| compound | symmetry | system | method | remark | calculated Eg [eV] | measured |
|---|---|---|---|---|---|---|
| BC2N | Pmm2, no. 25 | - | GW (G₀W₀@PBE) | - | 2.98 | BC2N (phase not stated): band gap 2.0 eV |
| Ta2LiNaO6 | Cmmm, no. 65 | - | HSE03 | - | 3.46 | - |
| Cr2FeKO8 | C2/m, no. 12 | +2% biaxial strain in the (001) plane | PBE | doubtful | 0.58 | - |
| LaRbAsCl | R3m, no. 160 | +1% biaxial strain in the (0001) plane | PBEsol | - | 1.76 | - |
| HfSn3O8 | Cmmm, no. 65 | on the lattice of Sn3GeO8 | LDA | - | 2.15 | - |
| CrTeO6 | P4mm | at 5 GPa | rev-vdW-DF2 | - | 0.00 | - |
| cadmium thiochromite thiospinel | - | -1% biaxial strain in the (001) plane | HSE06 | - | 1.94 | unstrained CdCr2S4 (spinel, Fd-3m): optical gap 1.6 eV (300 K, approximate) |
| Mn3MgCu2O8 | R-3m, no. 166 | - | LDA+U | - | 0.20 | - |
| NiHfSi2 | Pmn21, no. 31 | +2.25% biaxial strain in the (001) plane, other dimensions held | LDA | - | 0.00 | - |
| Al3YO6 | R3, no. 146 | - | revPBE | - | 5.13 | - |
| NbC (columbium carbide) | P63/mmc, no. 194 | on the lattice of NbN | RPBE | - | 0.00 | unstrained NbC (phase not stated): band gap 0 eV (a metal, no gap) |
| pyrargyrite silver orthothioantimonite | - | at 2 GPa | PBE | - | 0.64 | Ag3SbS3 (pyrargyrite, R3c) at ambient pressure: optical gap 1.93 eV (single crystal, 300 K, synthetic crystal, absorption edge) |
| WMoSTe3 | P3m1 | -1.2% uniaxial strain along [1-100] | r2SCAN | - | 0.25 | - |
| PtPdZr2GeSi | Pmm2, no. 25 | - | PBE | - | 0.78 | - |
| Mo4Cr4CN7 | P3m1 | +1% biaxial strain in the (0001) plane | r2SCAN | doubtful | 0.00 | - |
| BiPb3Sb5Te12 | - | free-standing 2D crystal | PBE0@PBE | - | 1.76 | - |
| InSc5N6 | Cmmm, no. 65 | +1% biaxial strain in the (100) plane | PBE | - | 0.39 | - |
| ordered W0.5Mo0.5O3 | P4mm, no. 99 | - | PBEsol0 | - | 1.86 | - |
| SnMgO2 | P21/m, no. 11 | - | HSE06@PBE | - | 2.59 | - |
| Na2WO4 (sodium wolframate) | Fd-3m, no. 227 | +1.6% biaxial strain in the (001) plane | HSE06@PBE | - | 6.39 | - |
| beta-anhydrous magnesium chloride | P-3m1, no. 164 | - | GW (G₀W₀@PBE) | - | 8.17 | MgCl2 (R-3m): band gap 9.2 eV |
| Ga2Cu2S3Se | P1, no. 1 | C2 order with 50% unlike pairs | HSEsol | - | 1.91 | CuGaS1.5Se0.5 (alloy, I-42d): band gap 2.29 eV (experimental value quoted from Samanta) |
| In2O3 (diindium trioxide) | P-3m1, no. 164 | - | GW (G₀W₀@PBE) | - | 1.06 | In2O3 (bixbyite, Ia-3): optical gap 3.71 eV |
| SnPbTi2O6 | R-3, no. 148 | - | HSE06 | - | 3.07 | - |
| TaTi | Cmmm, no. 65 | +3% biaxial strain in the (001) plane, other dimensions held | rSCAN | - | 0.00 | - |
| Sc2S3 (discandium trisulfide) | C2/m, no. 12 | +1% uniaxial strain along [010], other dimensions held | PBE | - | 0.99 | unstrained Sc2S3 (Fddd): band gap 2.8 eV |
| ordered Hf0.25Ti0.75O2 | C2/m, no. 12 | -1% biaxial strain in the (100) plane | PBE | - | 1.96 | - |
| Hf5C2N3 | I4/mmm, no. 139 | -1.2% uniaxial strain along [001] | PBEsol | - | 0.00 | - |
| LiF (lithium fluoride) | - | - | GW (G₀W₀@PBE) | - | 13.85 | band gap 13.7 eV (single crystal, direct) |
| MoCo2Al | Fm-3m | -3% uniaxial strain along [001] | r2SCAN | - | 0.00 | - |
| MoTaC2 | P-3m1, no. 164 | - | PBE | - | 0.00 | - |
| BiAgSSe | P21/m, no. 11 | - | PBEsol | - | 0.16 | - |